DFT-PBEsol run on Ti3Co3Cu2Al4 [C222] finished: density of states within about 0.4 eV of the Fermi level = 0.919 states/eV per atom
DFT-PBEsol run on CdNi2Br6, sheet, +2% uniaxial strain in its plane, at right angles to a shortest lattice vector, other dimensions held finished: net magnetic moment = 0.44 μB per atom
DFT-PBE run on lead(II) zirconate [P4mm] finished: energy relative to the Pm-3m structure = -38.23 meV/atom
DFT-PBEsol run on cubic sodium hexafluoroarsenate(V) [Fm-3m], at the lattice parameters of NaPF₆ (remark: doubtful) finished: hole mass (harmonic mean over directions) = 4.370 m_e
SevenNet-0 (machine-learned potential) run on HfSn₂GeO₈ [Cm] finished: volume = 13.4 Å³ per atom
DFT-PBE run on ordered Hf₀.₅Ti₀.₅VO₄ [P2], -1.6% (001) biaxial strain finished: calculated band gap = 0.00 eV
PBE+D3(BJ) run on antimony sulphoiodide [Pnma], [001] axis strained uniaxially by +1.5% finished: lattice constant a = 8.408 Å, lattice constant b = 4.043 Å, lattice constant c = 10.25 Å, density = 5.350 g/cm³, mean distance to the nearest neighbour = 2.714 Å, shortest distance from Sb to its first shell of neighbours = 2.509 Å [lab value: SbSI (Pnma): a = 8.49, b = 4.16, c = 10.1 Å (diffraction, on the paper's own axes); unstrained SbSI (Pnma): density = 5.33 g/cm³ (308 K, X-ray)]
DFT-PBEsol run on Nb₄CN₃ [Cmmm] finished: formation energy = -1.08 eV per atom
DFT-PBE run on ordered Sn₀.₅Ge₀.₅N [P2₁/c] finished: mean distance from the Sn site to its 4 nearest neighbours = 2.504 Å
MACE-MPA-0 (machine-learned potential) run on NaLiCu2O4 [P-1], +0.5% biaxial strain in the (010) plane finished: energy relative to the unstrained cell = 0.205 meV/atom, mean in-plane stress, positive in tension = 0.583 GPa
DFT-r2SCAN run on MnRuCo₂Pb₂ [P-3m1] finished: density of states within about 0.2 eV of the Fermi level = 0.457 states/eV per atom, spin polarisation near the Fermi level = 12.70 %, largest spin moment on one atom = 3.754 μB
TPSS run on VFe2Be [Fm-3m] finished: formation energy = -0.24 eV per atom
DFT-r2SCAN run on K₂PdC₂ [P-3m1] finished: calculated band gap = 1.58 eV [lab value: optical gap = 2.55 eV (at the absorption edge's inflection point, at an unstated temperature, by diffuse reflectance, on a powder)]
HSE06+D3(BJ) run on CdZn2S3 [P3m1] finished: calculated smallest direct gap = 2.546 eV
DFT-PBEsol run on 6H-carborundum, starting from P63mc structure 2 (remark: doubtful: it includes the strain energy of another functional's geometry) finished: energy relative to the P-6m2 structure = -562.4 meV/atom
rSCAN run on lanthanum scandium oxide [P3m1] finished: calculated smallest direct gap = 4.149 eV [lab value: LaScO3 (Pnma): band gap = 6.0 eV (onset of optical conductivity)]
SevenNet-l3i5 (machine-learned potential) run on ordered Mg₀.₅Zn₀.₅O [P3m1], -1.5% (0001) biaxial strain finished: volume = 12.1 Å³ per atom
revPBE run on HgZnSTe [P3m1], +1.5% biaxial strain in the (0001) plane finished: volume = 30.1 Å³ per atom
DFT-PBEsol run on AlBN₂ [R3m], uniaxial strain ∥ [0001]: +1%, transverse dimensions constant finished: static dielectric constant = 10.1
DFT-PBEsol run on MgAg₂SiS₄ [I-4], +1.5% (001) biaxial strain finished: energy relative to the unstrained cell = 1.615 meV/atom, mean in-plane stress, positive in tension = 0.805 GPa
DFT-PBEsol run on ordered CuGa₀.₅Al₀.₅Te₂ [I-4], +1% (001) biaxial strain finished: strain normal to the (001) plane = -1.167 %
PBE+D3(BJ) run on ordered MoS₀.₂₅Se₁.₂₅Te₀.₅ [P3m1], -0.8% (0001) biaxial strain finished: strain normal to the (0001) plane = 0.327 %
PBE0@PBE run on beta-YPS finished: calculated smallest direct gap = 7.359 eV
DFT-HSE06 run on rock-salt BaTe [Fm-3m] finished: calculated smallest direct gap = 2.560 eV
DFT-PBEsol run on BaTiO3 [Amm2] finished: calculated band gap = 2.10 eV [lab value: BaTiO3 (perovskite, P4mm): band gap = 3.3 eV (approximate)]
DFT-r2SCAN run on Nb3Ru8Al [R3m] finished: density of states within about 0.4 eV of the Fermi level = 1.073 states/eV per atom
DFT-PBE run on CaB2SnO6 [R-3] finished: static dielectric constant = 9.2
DFT-PBEsol run on Si2GeSn [P-4m2], -2% uniaxial strain along [001] (remark: without LO-TO splitting) finished: highest zone-center phonon frequency = 377 cm⁻¹
PET-OMat-S (machine-learned potential) run on ordered Sn₀.₃₇₅Si₀.₆₂₅ [Pmm2] finished: shear modulus (Hill average) = 34.40 GPa, Young's modulus (Hill average) = 86.57 GPa, Poisson's ratio (Hill average) = 0.258, Vickers hardness (empirical estimate) = 5.194 GPa, longitudinal speed of sound in a polycrystal = 5.126 km/s, transverse speed of sound in a polycrystal = 2.927 km/s
DFT-r2SCAN run on PtAuCu₂Zn₄ [Pmmm] finished: density of states within about 0.2 eV of the Fermi level = 0.252 states/eV per atom
MACE-MPA-0 (machine-learned potential) run on orthorhombic calcium dichloride [Pnnm], +2% (100) biaxial strain finished: volume = 29.7 Å³ per atom [lab value: unstrained CaCl2 (Pnnm): volume = 28.09 Å³/atom (diffraction)]
revPBE+D3(BJ) run on KBiO2 [R-3m], on the lattice of RbBiO2 finished: hole mass (harmonic mean over directions) = 2.778 m_e